- CuPd4 [No. 139]: DFT-r2SCAN mass density 11.39 g/cm³, avg. NN distance rNN 2.664 Å, lattice parameter a 2.745 Å, lattice constant c 18.93 Å, mean distance between the palladium site and the 12 closest atoms 2.741 Å
- BaAl2Ge2 [I4/mmm]: DFT-PBEsol mass density 4.958 g/cm³, avg. NN distance rNN 2.761 Å, lattice parameter a 4.229 Å, lattice constant c 12.61 Å, mean distance between the aluminum site and the 4 closest atoms 2.598 Å; vs experimental value: a = 4.185, c = 13.453 Å (diffraction)
- Zn3SnTe4 [I-42m]: DFT-PBEsol mass density 5.422 g/cm³, avg. NN distance rNN 2.691 Å, lattice parameter a 6.348 Å, lattice constant c 12.54 Å, mean distance between the zinc site and the 4 closest atoms 2.653 Å
- TaNbW8Mo2 [P-1]: DFT-r2SCAN mass density 16.60 g/cm³, avg. NN distance rNN 2.745 Å, lattice parameter a 5.280 Å, unit-cell edge length b 5.283 Å, lattice constant c 7.117 Å, mean interatomic distance between niobium and its 8 nearest neighbouring atoms 2.765 Å
- GeBi2STe3 [R3m]: r²SCAN+rVV10 mass density 7.033 g/cm³, avg. NN distance rNN 2.952 Å, lattice parameter a 4.223 Å, lattice constant c 41.53 Å, mean distance between the bismuth site and the 6 closest atoms 3.015 Å
- Ge2LuO8Ta [No. 82]: DFT-r2SCAN mass density 8.383 g/cm³, avg. NN distance rNN 1.831 Å, lattice parameter a 4.846 Å, lattice constant c 10.61 Å, mean distance between the lutetium site and the 8 closest atoms 2.275 Å
- BMg2Pt4Sc2 [No. 139]: DFT-r2SCAN mass density 10.60 g/cm³, avg. NN distance rNN 2.318 Å, lattice parameter a 6.215 Å, lattice constant c 7.537 Å, average first-shell bond length around the Pt site 2.090 Å
- HgPbSe4Sn2 [No. 12]: DFT-PBEsol mass density 7.690 g/cm³, avg. NN distance rNN 2.898 Å, lattice parameter a 13.78 Å, unit-cell edge length b 4.180 Å, lattice constant c 7.285 Å, lattice angle β of the conventional cell 98.46 deg
- Cd6S4SeTe [No. 8]: DFT-HSE06 mass density 5.077 g/cm³, avg. NN distance rNN 2.583 Å, lattice parameter a 7.398 Å, unit-cell edge length b 12.83 Å, lattice constant c 6.957 Å, lattice angle β of the conventional cell 90.00 deg
- As3B5N2 [No. 160]: DFT-r2SCAN mass density 4.794 g/cm³, avg. NN distance rNN 1.785 Å, lattice parameter a 3.115 Å, lattice constant c 37.94 Å, average first-shell bond length around the B site 1.880 Å
- Au2BaSe2SiTe2 [No. 5]: DFT-HSE06 mass density 6.461 g/cm³, avg. NN distance rNN 2.548 Å, lattice parameter a 10.84 Å, unit-cell edge length b 8.560 Å, lattice constant c 6.857 Å, lattice angle β of the conventional cell 128.2 deg
- Na4SSe [No. 123]: DFT-r2SCAN mass density 2.308 g/cm³, avg. NN distance rNN 2.854 Å, lattice parameter a 4.687 Å, lattice constant c 6.649 Å, mean distance between the sodium site and the 10 closest atoms 3.140 Å